First-principles data

| Formula | Space group | Case | Theory | Remark | Result | measured |
|---|---|---|---|---|---|---|
| TaAg2Cu3 | P4mm | at 8 GPa | PET-MAD-S 1.6 (machine-learned potential) | without LO-TO splitting | maximum zone-center phonon frequency (no LO-TO splitting) 245 cm^-1 | - |
| cadmium diphosphide | Pna21, #33 | - | HSE06 | without LO-TO splitting | maximum zone-center phonon frequency (no LO-TO splitting) 477 cm^-1 | CdP2 (P43212): highest zone-centre phonon 465.7 cm⁻¹ (single crystal, infrared reflectance) |
| La5ScRh2Zn4 | I4mm, #107 | - | r²SCAN | doubtful: the cell and its end members may not have kept one structure | energy relative to the composition-weighted average of Sc3RhZn2 and La3RhZn2 in their P4/mmm forms 38.08 meV atom⁻¹ | - |
| CuSc2ZrO | P4/mmm, #123 | - | WC | - | N(E) within ~0.2 eV of EF 0.609 states/eV per atom | - |
| YRhCuZn | F-43m | - | r²SCAN | - | ρ_calc 8.004 g/cc; mean nearest-neighbour distance 2.785 Å; a 6.433 Å; avg. NN distance at the Cu site (8 neighbors) 2.785 Å | - |
| InBiO4 | Cmcm, #63 | - | HSE06 | - | heat of formation -0.89 eV atom⁻¹ | - |
| RuAsSe | P21/c, #14 | - | GGA-PBEsol | - | heat of formation -0.46 eV atom⁻¹ | - |
| Ba2La4SO7 | R3m, #160 | +1.5% biaxial strain in the (0001) plane | HSE06 | - | (0001) out-of-plane strain -1.079 % | - |
| Pd2CuAu | P4/mmm, #123 | - | PET-OMat-S (machine-learned potential) | - | modulus of rigidity (Hill average) 32.97 GPa; Young's modulus (Voigt–Reuss–Hill average) 92.11 GPa; elastic stiffness constant C11 178.5 GPa; elastic stiffness constant C12 118.5 GPa; elastic stiffness constant C13 147.2 GPa; elastic stiffness constant C33 160.1 GPa | - |
| ordered Zn2PbSe2Te0.5S0.5 | Cm, #8 | - | PET-MAD-S 1.6 (machine-learned potential) | - | modulus of rigidity (Hill average) 11.86 GPa; Young's modulus (Voigt–Reuss–Hill average) 31.50 GPa; polycrystalline Poisson's ratio ν (Hill average) 0.328; longitudinal sound velocity vl (polycrystalline) 2.853 km/s; aggregate shear-wave velocity VS 1.444 km/s; θD from elastic constants 158.7 K | - |
| La4TeSe3At4 | Cm | - | r2SCAN+D4 | - | heat of formation -2.01 eV atom⁻¹ | - |
| Cs2CaClI3 | Immm, #71 | - | GGA-PBEsol | - | bulk modulus B0 15 GPa | - |
| CoAlF6 | R-3, #148 | - | PET-OMat-S (machine-learned potential) | - | modulus of rigidity (Hill average) 39.28 GPa; Young's modulus (Voigt–Reuss–Hill average) 85.35 GPa; elastic stiffness constant C11 80.94 GPa; elastic stiffness constant C12 -18.11 GPa; elastic stiffness constant C13 26.80 GPa; elastic stiffness constant C33 105.5 GPa | - |
| Ba2BiNbO6 | R-3, #148 | -2% biaxial strain in the (0001) plane | PET-OMat-S (machine-learned potential) | - | E(ε) − E(0) 8.344 meV atom⁻¹; avg. in-plane stress (+ = tension) -3.996 GPa | - |
| SrAlLaIn | P4mm | - | r²SCAN | - | heat of formation -0.41 eV atom⁻¹ | - |
| cubic indium germanate | - | - | HSE06 | - | a 9.718 Å; ρ_calc 7.047 g/cc; mean nearest-neighbour distance 1.942 Å; average distance between In and its 2 nearest neighbours 2.104 Å | - |
| YScHf | I4mm, #107 | - | MS-PBEl | - | N(E) within ~0.2 eV of EF 1.609 states/eV per atom; average electron speed at the Fermi level 2.119 10⁵ m/s | - |
| zircon scandium vanadate | - | - | r²SCAN | without LO-TO splitting | maximum zone-center phonon frequency (no LO-TO splitting) 939 cm^-1 | highest zone-centre phonon 914.2 cm⁻¹ (powder, Raman) |
| Ga5AlN6 | Cmmm, #65 | +1% biaxial strain in the (001) plane | GGA-PBEsol | doubtful | average electronic part of the relative permittivity 7.739; directionally averaged long-wavelength refractive index 2.782 | - |
| Al2InBNP3 | Cm | - | mTASK | - | me* 0.16 m_e | - |
| Mg4AgCu | I422, #97 | - | r²SCAN | - | ρ_calc 3.887 g/cc; mean nearest-neighbour distance 2.753 Å; a 6.509 Å; c lattice constant 5.417 Å; avg. NN distance at the Ag site (10 neighbors) 2.762 Å | - |
| Cd3Sn2Se2Te3 | R3m | - | HSE06 | - | calculated band gap 0.00 eV | - |
| Be4IrTl | F-43m, #216 | - | WC | - | N(E) within ~0.2 eV of EF 0.182 states/eV per atom | - |
| ordered AgAlSe0.5S1.5 | C2, #5 | - | HISS | - | calculated lowest direct band-gap energy E_dir 3.523 eV | - |
| Ca4AsSe2Cl | I4/mmm, #139 | - | vdW-DF | - | heat of formation -2.08 eV atom⁻¹ | - |
| K2FeGeTe4 | I-42m, #121 | - | r²SCAN | - | largest atomic spin magnetic moment 3.512 μ_B | - |
| PdNiO2 | R-3m, #166 | +1% biaxial strain in the (0001) plane | GGA-PBEsol | - | volume per atom 10.6 Å³/atom | - |
| Fe3InSn2 | P6/mmm, #191 | - | WC | not the ground state | heat of formation 0.05 eV atom⁻¹ | - |
| Ga2Al2N3P | Cmm2, #35 | - | r2SCAN+D4 | doubtful: it includes the strain energy of another functional's geometry | heat of formation -0.83 eV atom⁻¹ | - |
| MgY2ScN | P4/mmm, #123 | - | GGA-PBEsol | - | N(E) within ~0.2 eV of EF 0.716 states/eV per atom; modulus of rigidity (Hill average) 57.31 GPa; Young's modulus (Voigt–Reuss–Hill average) 139.4 GPa; elastic stiffness constant C11 153.9 GPa; elastic stiffness constant C12 26.23 GPa; elastic stiffness constant C13 55.87 GPa | - |
| ordered Mg0.5Zn0.5O | R3m, #160 | +2% biaxial strain in the (0001) plane | LDA | - | me* 0.24 m_e | - |
| LaSn | P21/m, #11 | - | GGA-PBEsol | - | volume per atom 30.9 Å³/atom | - |